DFT results

Crystal	Space group	Case	Functional	Remark	Result	expt.
ZnReS4	P2/m	at 9 GPa	PBEsol	-	density of electronic states g(E) within roughly 0.2 eV on either side of the Fermi level 0.439 states/eV per atom	-
YSbTe₂Se	-	two-dimensional (2D) nanosheet	HSE06	doubtful	E_vac − E_VBM 6.37 eV	-
In₂O₃	Pbca, #61	-	r2SCAN+D3(BJ)-ATM	doubtful	hole effective mass m_h* harmonically averaged over directions 2.155 m_0	-
B₂NSb	P6̄m2, #187	-	rVV10	-	E_form 1.57 eV atom⁻¹	-
Ni3In2PBr	R3m	+1% biaxial strain in the (0001) plane	WC	-	density of electronic states g(E) within roughly 0.2 eV on either side of the Fermi level 0.459 states/eV per atom	-
ordered Mg₀.₇₅Cd₀.₂₅F₂	Pmmm, #47	-	r2SCAN0	-	theoretical energy band gap 8.36 eV	-
ordered Ge₀.₈₇₅Sn₀.₁₂₅	Amm2, #38	-	PBEsol	-	V/N 24.4 Å³ per atom	-
Ba₂MnCoO₆	P4/mmm, #123	-	SevenNet-0 (machine-learned potential)	-	V/N 12.8 Å³ per atom	-
GeSi₄C	Cm, #8	-	PBEsol	-	density of electronic states g(E) within roughly 0.2 eV on either side of the Fermi level 0.079 states/eV per atom	-
MoC	P63/mmc	on the lattice of MoN	PBEsol	-	density of electronic states g(E) within roughly 0.2 eV on either side of the Fermi level 0.355 states/eV per atom; mean magnitude of the group velocity on the Fermi surface 4.067 10⁵ m/s	-
AgAlCl₄	P4̄2c, #112	-	PBE	-	C13 9.08 GPa; C33 14.16 GPa; C44 3.00 GPa; Voigt-Reuss-Hill Poisson ratio ν_VRH 0.391; polycrystalline P-wave velocity 2.083 km/s; transverse elastic wave velocity in the polycrystal 0.880 km/s	-
α-GeTe	-	under biaxial strain of +1% in the (0001) plane	GW (G0W0@PBE)	-	theoretical energy band gap 0.51 eV	unstrained GeTe (distorted rock salt, R3m): band gap = 0.6 eV
CaIrO₃	Cmcm, #63	at 16 gigapascals	optB88-vdW	doubtful	net magnetic moment μ 0.00 μB/atom	CaIrO3 (Cmcm) at ambient pressure: saturation moment per atom = 0.008 μB (polycrystal, 5 K, SQUID magnetometry)
In₂GaPAs₂	P3m1, #156	-	PBEsol	-	a-axis lattice constant 4.156 angstrom; c-axis lattice parameter 10.21 angstrom; ρ_calc 5.223 g/cm3; mean NN distance 2.506 angstrom	-
cubic NbN	-	-	PBEsol	-	transverse elastic wave velocity in the polycrystal 4.020 km/s; Debye temperature from elastic constants 612.3 K	Debye temperature = 363 K (calorimetric, heat capacity); NbN (hexagonal epsilon-NbN, P63/mmc): transverse speed of sound = 4.91 km/s (ceramic, 300 K, ultrasonic interferometry)
CdBe₄Se₅	I4̄m2, #119	-	mBJ	-	m_e* 0.37 m_0	-
Cd₃Hf₂SnO₉	P3m1, #156	-	PBEsol	-	V/N 13.6 Å³ per atom	-
PtPdGeSi	Pmc21	-0.8% uniaxial strain along [001]	PBEsol	-	theoretical energy band gap 0.00 eV	-
wurtzite SiGe	P63mc	-	PBEsol	-	V/N 21.2 Å³ per atom	-
MgZnIn4O8	F-43m	-	PBE	-	a-axis lattice constant 9.053 angstrom; ρ_calc 6.060 g/cm3; mean NN distance 2.097 angstrom; d_min(Mg–first shell) 2.051 angstrom; distance from Mg to its farthest first-shell neighbor 2.051 angstrom	-
alpha-cristobalite SiO2	P41212	-	PBE+D3(BJ)	-	theoretical E_g (direct) 6.712 eV	SiO2 (P42/mnm): optical gap = 8.75 eV (single crystal, 290 K, optical absorption threshold)
Cr₆AlSiC₄	P6̄m2, #187	-	PET-OMat-S (machine-learned potential)	-	V/N 10.1 Å³ per atom	-
ordered Ta₀.₂₅Nb₀.₇₅P	C2, #5	+3% biaxial strain parallel to (001), zero out-of-plane strain	PET-OMat-S (machine-learned potential)	-	strain-induced change in total energy 37.67 meV/atom; mean in-plane stress σ_∥ (positive = tensile) 11.67 GPa	-
Sr₂CuTeO₆	I4/m, #87	-	PBE	-	net magnetic moment μ 0.10 μB/atom	-